With DFT-PBEsol, we obtain for CoB [Pnma] (+0.8% biaxial strain in the (001) plane) a volume of 7.6 Å³/atom. When unstrained CoB (Pnma) is measured, the volume is 7.86 Å³/atom (diffraction).
With PET-OMat-S (machine-learned potential), we obtain for In4Sn [C2/m] (under biaxial strain of +0.75% in the (001) plane) a volume of 27.8 Å³/atom.
With TM, we obtain for AgAu4Sn [F-43m] a volume of 19.2 Å³/atom.
With optB88-vdW, we obtain for Cu2LaPd [R3m] a volume of 19.6 Å³/atom.
With DFT-PBEsol, we obtain for CdCu2SeSiTe3 [Cm] (-2% axial strain in the [100] direction) a volume of 25.7 Å³/atom.
Calculations on vacancy-ordered double perovskite cesium tellurium bromide [Fm-3m] with DFT-HSE06 yield a volume of 39.2 Å³/atom. In experiments on Cs2TeBr6 (Fm-3m), the volume is 35.71 Å³/atom (diffraction).
With PET-OMAD-S (machine-learned potential), we obtain for chalcopyrite silver aluminum sulfide a volume of 20.7 Å³/atom. Experimentally, it has a volume of 20.80 Å³/atom (diffraction).
Calculations on O6Sr2TiZr [Pm] with r²SCANh yield a volume of 17.4 Å³/atom.
With DFT-r2SCAN, we obtain for YNbO4 (yttrium niobate) [I41/amd] a volume of 14.6 Å³/atom. In the lab, YNbO4 (C2/c) shows a volume of 12.36 Å³/atom (diffraction).
With DFT-r2SCAN, we obtain for ordered Hg0.75Mg0.25Se [R3m] a volume of 28.7 Å³/atom.
Calculations on Ir2ZnAl [I4/mmm] with N12 yield a volume of 13.4 Å³/atom.
With r²SCAN+rVV10, we obtain for Ga5In3P8 [P3m1] a volume of 22.1 Å³/atom.
With r²SCAN+D3(BJ)-ATM, we obtain for Ir3MgTi2 [P4/mmm] a volume of 14.9 Å³/atom.
Calculations on Mg2Pd3Sn2 [R3m] with DFT (LDA) yield a volume of 17.7 Å³/atom.
Calculations on WIrCu [P4/nmm] with DFT-PBEsol yield a volume of 13.8 Å³/atom.
With HSEsol, we obtain for BeCs2O2 [I4/mmm] a volume of 23.4 Å³/atom.
With DFT-HSE06, we obtain for ordered HgSe0.8Te0.2 [R3m] a volume of 30.6 Å³/atom.
Calculations on PbZrO3 (lead zirconate) [R-3] with DFT-HSE06 (remark: doubtful: it relaxed to a cell whose proportions differ from the given one's by over 8%) yield a volume of 19.6 Å³/atom. Experimentally, PbZrO3 (Pbam) has a volume of 14.25 Å³/atom (300 K, diffraction).
Calculations on SnTiZn2 [P4/mmm] with DFT (LDA) yield a volume of 15.6 Å³/atom.
Calculations on C49 zirconium disilicide (-3% axial strain in the [100] direction) with MS-B86bl yield a volume of 16.5 Å³/atom. When unstrained ZrSi2 (Cmcm) is measured, the volume is 16.79 Å³/atom (diffraction).
With DFT-PBEsol, we obtain for TiCuGaAl [Pmmm] a volume of 14.1 Å³/atom.
With DFT (LDA), we obtain for AgIn3Ir2 [P4/mmm] a volume of 17.2 Å³/atom.
Calculations on V2In [I4/mmm] with r²SCAN+rVV10 yield a volume of 15.7 Å³/atom.
With DFT (LDA), we obtain for AlNaSeSnTe3 [P1] a volume of 32.5 Å³/atom.
Calculations on ZnSiAs2 (zinc silicon arsenide) [R3m] with PET-OMat-S (machine-learned potential) yield a volume of 22.6 Å³/atom.
With PET-OMAD-S+D3(BJ) (machine-learned potential), we obtain for Al3GaIn2Sb6 [P-4m2] a volume of 29.7 Å³/atom.
With GFN1-xTB (tight binding), we obtain for SnSiGe5C [Cm] a volume of 21.5 Å³/atom.
With DFT-PBEsol, we obtain for AlBa3FO4 [I4/mcm] a volume of 16.3 Å³/atom.
Calculations on Cu4Fe3Ga [P4/mmm] with HISS (remark: doubtful: the cell isn't fully relaxed) yield a volume of 13.2 Å³/atom.
Calculations on BrO4Sb2Tl [P4/mmm] with DFT-PBEsol yield a volume of 16.0 Å³/atom.
Calculations on As2CrHf [P-3m1] (under biaxial strain of +2% in the (0001) plane) with DFT-PBEsol yield a volume of 17.9 Å³/atom.
With rev-vdW-DF2, we obtain for 2H-SnS2 [P-3m1] (at 1.5 GPa) a volume of 22.0 Å³/atom.